Calculated properties

Q: What does PET-MAD-S 1.6 (machine-learned potential) give for trigonal PbZn5SeTe5 [P3m1]?
A: The average volume per atom is 29.9 A^3/atom.

Q: What does MACE-MPA-0 (machine-learned potential) give for CuFeTa2O7 [C2]?
A: The average volume per atom is 13.7 A^3/atom.

Q: What does DFT-LDA give for Zn2SeTe [R3m]?
A: The average volume per atom is 25.0 A^3/atom.

Q: What does DFT (PBEsol) give for trigonal LiAlS2 [P3m1] (biaxially strained by -1.5% in the (0001) plane)?
A: The average volume per atom is 19.1 A^3/atom.

Task: estimate the GFN1-xTB (tight binding) result for monoclinic ordered Sn0.2Si0.8 [Cm] (biaxially strained by +1.2% in the (001) plane).
Answer: average volume per atom 24.1 A^3/atom

Task: estimate the PBE+D3 result for trigonal CdZn5Te6 [P3m1].
Answer: average volume per atom 29.5 A^3/atom

Task: estimate the SevenNet-l3i5 (machine-learned potential) result for triclinic ScTaO4 [P-1] (+1% strain applied along the [100] axis).
Answer: average volume per atom 11.3 A^3/atom

Task: estimate the PET-OMAD-S (machine-learned potential) result for monoclinic ordered Ga0.875Al0.125P0.375As0.625 [Pm] (biaxially strained by +2% in the (001) plane).
Answer: average volume per atom 22.4 A^3/atom

Task: estimate the rigid-ion Morse (force field) result for 2H-CuScO2 [P63/mmc].
Answer: average volume per atom 12.7 A^3/atom
Experiment gives it a volume of 12.74 Å³/atom (290 K, diffraction).

Q: What does SevenNet-l3i5 (machine-learned potential) give for trigonal Zr3Mo2WN6 [P3m1]?
A: The average volume per atom is 11.3 A^3/atom.

Q: What does AM05 give for monoclinic CuInW2O8 [C2/c] (biaxially strained by +0.5% in the (001) plane)?
A: The average volume per atom is 11.7 A^3/atom.
Experimentally, unstrained CuInW2O8 (C2/c) has a volume of 11.68 Å³/atom (diffraction).

Q: What does DFT (PBE) give for tetragonal ordered AgIn0.5Ga0.5Se2 [I-4]?
A: The average volume per atom is 27.3 A^3/atom.

Task: estimate the PET-MAD-S 1.6 (machine-learned potential) result for monoclinic ordered YSc0.75In0.25N2 [P2/m] (-2% strain applied along the [001] axis).
Answer: average volume per atom 13.0 A^3/atom

Q: What does DFT (PBEsol) give for tetragonal ordered BaHf0.5Zr0.5O3 [P4/mmm] (+0.75% strain applied along the [001] axis)?
A: The average volume per atom is 14.6 A^3/atom.

Q: What does DFT (PBE) give for BaSrNBr [R3m]?
A: The average volume per atom is 28.0 A^3/atom.

Q: What does SevenNet-0 (machine-learned potential) give for tetragonal MnFeCo6 [P4/mmm] (biaxially strained by +1.6% in the (110) plane)?
A: The average volume per atom is 11.2 A^3/atom.